Calculated properties

monoclinic HfN4VZr2 in Cm, -1.5% axial strain in the [100] direction by DFT-HSE06 -> theoretical Eg 0.0 eV
rhombohedral As2SbSn in R3m by DFT-HSE06 -> electronic DOS in a window of about ±0.2 eV centered on the Fermi energy 0.479 states/eV per atom, ⟨vF⟩ 6.632 10⁵ m/s
triclinic C30H36Br2N2O4 in P-1, at 1.5 GPa by r²SCAN+D3(BJ) -> softest optical mode frequency at q = 0 (negative if unstable) 36.46 cm^-1
tetragonal Al4As3GaN2 in I-4m2, cell parameters taken from InAl4N2As3 by DFT-PBEsol -> bulk modulus 84 GPa
trigonal BBrO3Pb2 in P321 by DFT-r2SCAN -> cell volume per atom 21 Å^3/atom
hexagonal Ge4NdRh6 in P-6m2, at 16 GPa by DFT-PBEsol -> cell volume per atom 14 Å^3/atom
rhombohedral Hg4S5Sn in R-3m by MACE-MPA-0 (machine-learned potential) -> formation enthalpy -0.1 eV/atom
tetragonal Fe3Hf4Zn in P4/mmm by DFT-HSE06 -> cell volume per atom 16 Å^3/atom
tetragonal In2O2Te in I4/mmm, cell parameters taken from Bi2O2Te by DFT-HSE06 -> theoretical Eg 0.0 eV
hexagonal BFe6Ge2 in P-62m by DFT-r2SCAN -> single-crystal elastic constant C13 136.6 GPa, single-crystal elastic constant C33 253.4 GPa, single-crystal elastic constant C44 110.1 GPa, maximum spin magnetic moment on a single atom 2.557 μB, VRH Poisson's ratio 0.296, speed of sound (longitudinal, polycrystalline) 6.049 km/s
tetragonal Ba2Pt4Si3Ta in P-4m2 by DFT-HSE06 -> theoretical Eg 0.0 eV
Hf3Zr2TiCu6 in Cmm2 by DFT-PBEsol -> electronic DOS in a window of about ±0.4 eV centered on the Fermi energy 0.558 states/eV per atom
orthorhombic ClF3K2Pd in Amm2 by DFT-r2SCAN -> bulk modulus 24 GPa
cubic ordered Cd0.25Hg0.75S in P-43m by DFT-HSE06 -> single-crystal elastic constant C44 27.27 GPa, VRH Poisson's ratio 0.361, speed of sound (longitudinal, polycrystalline) 3.518 km/s, S-wave velocity of the polycrystalline material 1.642 km/s, Debye temperature derived from elastic moduli 186.2 K
orthorhombic AsCrOSi in Pmmn, spin spiral with a rotation angle of 90° by DFT-HSE06 -> theoretical Eg 0.0 eV
tetragonal AlAuSe2 in I-42d by AM05 (remark: doubtful: the gap is so narrow that the bands may be inverted) -> hole effective mass (harmonic mean over directions) 0.117 m₀
URuSb2 in P4/nmm by PBEsol+SOC (remark: doubtful) -> electronic DOS in a window of about ±0.2 eV centered on the Fermi energy 1.351 states/eV per atom, maximum spin magnetic moment on a single atom 0.587 μB, magnitude of the largest atomic orbital magnetic moment 0.914 μB
orthorhombic silicon monotelluride in Cmc21, input geometry: Cmc2_1, No. 36 by DFT (LDA) -> bulk modulus 33 GPa
FeCo2Pb in Fm-3m by WC -> net magnetic moment μ 1.4 Bohr magnetons per atom
trigonal HgMg5S4Se2 in P3m1, (11-20)-plane biaxial strain: -3% by LAK -> energy at which optical absorption first reaches 10 per micrometre 3.896 eV, optical reflectance for 589 nm light 15.96 %, refractive index n (λ = 589 nm) 2.309, extinction coefficient at 589 nm 0.200, refractive index n (λ = 193 nm) 2.985, extinction coefficient at 193 nm 1.159
hexagonal SnTi3, -0.75% axial strain in the [0001] direction by DFT-r2SCAN (remark: doubtful: the average over energy may be far from the value at the Fermi level itself, and can even change the other way) -> electronic DOS in a window of about ±0.2 eV centered on the Fermi energy 1.020 states/eV per atom
cubic Al3GaMn4Nb4Ni4 in P-43m by MACE-MPA-0 (machine-learned potential) -> formation enthalpy -0.3 eV/atom
WCrSi4C6 in P3m1 by DFT-PBEsol -> net magnetic moment μ 0.2 Bohr magnetons per atom
tetragonal Hf4N2O5 in I4cm by DFT-PBEsol -> hole effective mass (harmonic mean over directions) 1.706 m₀, shear modulus (VRH average) 119.2 GPa, aggregate Young's modulus Y (VRH) 306.2 GPa, single-crystal elastic constant C11 452.5 GPa, single-crystal elastic constant C12 137.9 GPa, single-crystal elastic constant C13 128.7 GPa
trigonal CaO6TeZr in P312 by DFT-r2SCAN -> single-crystal elastic constant C33 106.2 GPa, single-crystal elastic constant C44 43.57 GPa, VRH Poisson's ratio 0.290, speed of sound (longitudinal, polycrystalline) 6.008 km/s, S-wave velocity of the polycrystalline material 3.265 km/s, Debye temperature derived from elastic moduli 452.9 K
monoclinic C10H4Br4N2 in Cc, at 4 GPa by HSE06+D3(BJ) -> effective mass of electrons 2.08 m₀
tetragonal Fe2NpSi2 in I4/mmm, (001)-plane biaxial strain: +3% by DFT-PBEsol -> softest optical mode frequency at q = 0 (negative if unstable) 97.71 cm^-1
trigonal Al2BaO8Ti2 in P-3 by SevenNet-l3i5 (machine-learned potential) (remark: without LO-TO splitting) -> highest optical phonon frequency at Γ 966 cm^-1
Hf3TiS8, sheet, -1.5% biaxial strain in its plane by DFT-HSE06 -> IP 6.7 eV
tetragonal Al5Cu3NiPt in P4mm by DFT-PBEsol -> electronic DOS in a window of about ±0.2 eV centered on the Fermi energy 0.228 states/eV per atom, single-crystal elastic constant C11 181.1 GPa, single-crystal elastic constant C12 118.1 GPa, single-crystal elastic constant C13 146.8 GPa, single-crystal elastic constant C44 104.6 GPa
tetragonal Ga8RuU2 in P4/mmm, +0.8% axial strain in the [001] direction by DFT (LDA) (remark: not the ground state; doubtful) -> cell volume per atom 17 Å^3/atom [measured: unstrained Ga8RuU2 (P4/mmm): volume = 18.53 Å³/atom (diffraction)]
CAsF5N2OSe2 in P21/c by N12 (remark: doubtful) -> hole effective mass (harmonic mean over directions) 7.851 m₀